First-principles data

## Sn9Si (space group R3m)
PET-OMAD-S (machine-learned potential) results
bulk modulus K: 42 GPa

## HfZr2TiSi4 (space group Pm)
PET-OMat-S (machine-learned potential) results
bulk modulus K: 143 GPa

## gold (space group Fm-3m)
DFT-PBEsol results
bulk modulus K: 177 GPa
experiment: bulk modulus 171 GPa

## ordered GaSe0.75S0.25 (space group Pm)
SevenNet-l3i5+D3(BJ) (machine-learned potential) results
bulk modulus K: 34 GPa

## titanium orthosilicate (space group P2)
DFT-PBEsol results
bulk modulus K: 13 GPa

## RuGe2 (space group Fm-3m)
PET-OMat-S (machine-learned potential) results
bulk modulus K: 123 GPa

## HfWCSi (space group R3m)
PET-MAD-S 1.6 (machine-learned potential) results
bulk modulus K: 199 GPa

## Au2HgSiTe4 (space group I-42m)
DFT-r2SCAN results
bulk modulus K: 52 GPa

## InAl5P6 (space group Pmm2)
DFT-r2SCAN results
bulk modulus K: 87 GPa

## B3AlP4 (space group P-4m2)
GFN1-xTB (tight binding) results
bulk modulus K: 127 GPa

## AlB2-type HfB2 (space group P6/mmm)
DFT-r2SCAN results
remark: doubtful
bulk modulus K: 262 GPa
experiment: bulk modulus 282 GPa (powder, radial X-ray diffraction under pressure)

## InAlS3 (space group P6_3/mmc)
PBE+D3(BJ) results
bulk modulus K: 84 GPa

## NbW3 (space group P4/mmm)
SevenNet-0 (machine-learned potential) results
bulk modulus K: 290 GPa

## MgZnGe2O6 (space group R3)
rigid-ion Morse (force field) results
bulk modulus K: 189 GPa

## B1 silver chloride
DFT-PBEsol results
bulk modulus K: 57 GPa
experiment: bulk modulus 44.03 GPa

## Cd2GaTaAs4 (space group Pmm2)
DFT-PBEsol results
bulk modulus K: 61 GPa